Task: estimate the HSE06 result for Al2 Be1 Se1 Te3 (space group P1).
Answer: calculated band gap 2.45 eV

Q: What does DD-r²SCANH give for Cd1 S1 Se1 Te2 Zn3 (space group Pm)?
A: The calculated band gap is 1.69 eV.

Q: What does r²SCAN+rVV10 give for Br6 Cs2 Mg1 Sr1 (space group Fm-3m)?
A: The calculated band gap is 4.92 eV.

Q: What does QSGW give for Ca1 Hf1 K2 S4 (space group P2/m)?
A: The calculated band gap is 3.28 eV.

Q: What does r²SCAN give for C1 Hf1 N1 Zr1 (space group I41md)?
A: The calculated band gap is 0.00 eV.

Task: estimate the ωB97X result for Hg1 S1 Se1 Zn1 (space group P3m1).
Answer: calculated band gap 4.99 eV

When SnS2 (CdI2 type, berndtite, P-3m1) is measured, the band gap is 2.2 eV.
Q: What does HSE06 give for stannic sulfide (space group I-42d)?
A: The calculated band gap is 3.02 eV.

Task: estimate the r²SCAN result for LiLaS2 (space group R-3m).
Answer: calculated band gap 2.57 eV

Q: What does LDA give for iodine(V) fluoride (space group Cmc21)?
A: The calculated band gap is 4.68 eV.

Q: What does r²SCAN-L give for Ru2CuPtO8 (space group Immm) (-1% biaxial strain in the (100) plane)?
A: The calculated band gap is 0.00 eV.

Experimentally, InGa4N5 (alloy, P63mc) has a band gap of 2.66 eV (film, 45 nm, band-edge photoluminescence peak).
Task: estimate the PBEsol result for InGa4N5 (space group I-4).
Answer: calculated band gap 1.14 eV

Q: What does r²SCAN+SOC give for Al2 As3 In2 Sb1 (space group Cm)?
A: The calculated band gap is 0.66 eV.

Q: What does HSE06 give for Be2Mg2SeTe3 (space group R3m)?
A: The calculated band gap is 2.73 eV.

Q: What does LDA give for HfPd (space group Pmma)?
A: The calculated band gap is 0.00 eV.

Task: estimate the HISS result for Cu4 Fe1 S4 (space group I-42m) (+3% [001] uniaxial strain, lateral dimensions fixed).
Answer: calculated band gap 0.00 eV

Q: What does HSE06 give for CdHgBe2Te4 (space group P3m1)?
A: The calculated band gap is 1.36 eV.